We ran PET-OMat-S (machine-learned potential) on Ga5AlSb6 [R3] and found that its V/N is 30.1 Å3/atom.
In experiments on unstrained SiO2 (P6222), the volume is 13.23 Å³/atom (diffraction). When high quartz (SiO2) (ε_[0001] = -0.5%, uniaxial) is calculated with PET-OMat-S (machine-learned potential), the V/N is 14.0 Å3/atom.
We ran PET-MAD-S 1.6 (machine-learned potential) on TaNbC2 [Cm] (-1.5% uniaxial strain along [100]) and found that its V/N is 11.2 Å3/atom.
We ran PBE+U on IrCoPt2O6 [Cmmm] and found that its V/N is 11.5 Å3/atom.
When Ge4SnSeTe4 [R3m] is calculated with DFT (LDA), the V/N is 26.0 Å3/atom.
We ran DFT-PBE on SrBiFeMnO6 [R3] (ε_[0001] = -3%, uniaxial) and found that its V/N is 11.9 Å3/atom.
In the lab, AlCu (C2/m) shows a volume of 14.03 Å³/atom (diffraction). We ran PET-OMat-S (machine-learned potential) on AlCu [P-1] and found that its V/N is 14.0 Å3/atom.
Measurements on unstrained Ge (Fd-3m) find a volume of 22.63 Å³/atom (diffraction). When hexagonal-diamond Ge (-1% (0001) biaxial strain) is calculated with GFN1-xTB (tight binding), the V/N is 24.0 Å3/atom.
When Sn6O [P-31c] is calculated with DFT-PBEsol, the V/N is 23.0 Å3/atom.
We ran r²SCAN+D3(BJ) on NbReS2Se2 [P-6m2] (ε_[1-100] = -1%, uniaxial) and found that its V/N is 19.8 Å3/atom.
In the lab, CsCl (Fm-3m) shows a volume of 43.24 Å³/atom (diffraction). When rock-salt CsCl [Fm-3m] is calculated with SevenNet-0 (machine-learned potential), the V/N is 42.8 Å3/atom.
We ran MACE-MPA-0+D3(BJ) (machine-learned potential) on SnPtS2Se2 [P3m1] (ε_[1-100] = +2.4%, uniaxial) and found that its V/N is 22.4 Å3/atom.
We ran rev-vdW-DF2 on SrFI [P4/nmm] and found that its V/N is 26.9 Å3/atom.
When GeS (Pnma) at ambient pressure is measured, the volume is 20.48 Å³/atom (diffraction). When cubic GeS [Fm-3m] (at p = 2 GPa) is calculated with MACE-MPA-0 (machine-learned potential), the V/N is 19.8 Å3/atom.
We ran revPBE on SbBP2 [P3m1] and found that its V/N is 21.4 Å3/atom.
We ran DFT-PBE on In2GaAlS6 [R3] (at p = 4 GPa) and found that its V/N is 19.4 Å3/atom.
When TiPt2NiSi4 [Pm] (+1.5% uniaxial strain along [010]) is calculated with MACE-MPA-0 (machine-learned potential), the V/N is 14.7 Å3/atom.
We ran DFT-r2SCAN on CdSnSb2 [P3m1] (ε_[0001] = +1%, uniaxial) and found that its V/N is 35.5 Å3/atom.
We ran r²SCAN+D3(BJ) on Al4Se3S [P3m1] and found that its V/N is 24.0 Å3/atom.
We ran DFT-PBEsol on Sc5In2N7 [I4/mmm] (-0.75% biaxial strain in the (001) plane) and found that its V/N is 11.5 Å3/atom.
Experiment gives unstrained LiTaO3 (R3c) a volume of 10.56 Å³/atom (diffraction). When LiNbO3-type LiTaO3 (+3.6% (0001) biaxial strain) is calculated with DFT-PBE, the V/N is 11.4 Å3/atom.
Experiment gives IrS2 (Pnma) a volume of 16.54 Å³/atom (diffraction). When pyrite-type IrS2 is calculated with PW91, the V/N is 15.8 Å3/atom.
We ran r²SCAN+D3(BJ) on ScSbSeTe2 [P21/m] (-3% (001) biaxial strain) and found that its V/N is 29.2 Å3/atom.
When PtPdSi2 [Pmn21] (ε_[010] = -3%, uniaxial) is calculated with PET-MAD-S 1.6 (machine-learned potential), the V/N is 14.8 Å3/atom.
We ran PET-MAD-S 1.6 (machine-learned potential) on LuNbO4 [P-4m2] (at 10 GPa) and found that its V/N is 10.5 Å3/atom.
We ran PET-OMAD-S (machine-learned potential) on WGeSi [I4mm] (+1% biaxial strain in the (001) plane) and found that its V/N is 14.4 Å3/atom.
In experiments on V2O5 (Pmmn), the volume is 12.80 Å³/atom (292 K, diffraction). We ran DFT (LDA) on alpha-V2O5 [Pmmn] (remark: doubtful: it relaxed to a cell whose proportions differ from the given one's by over 8%) and found that its V/N is 11.7 Å3/atom.
We ran r²SCAN+D4 on Li5BiO [F-43m] (at p = 4 GPa) and found that its V/N is 15.3 Å3/atom.
When YLiOS [P3m1] is calculated with DFT-PBE, the V/N is 17.9 Å3/atom.
Experimentally, Si3N4 (P63/m) has a volume of 10.39 Å³/atom (200 K, diffraction). When γ-Si3N4 is calculated with PET-OMat-S (machine-learned potential), the V/N is 8.4 Å3/atom.
When LiGeNO [Pca21] is calculated with DFT-PBEsol, the V/N is 10.9 Å3/atom.
When TbNiGe3 [Cmmm] is calculated with DFT-PBE, the V/N is 18.3 Å3/atom.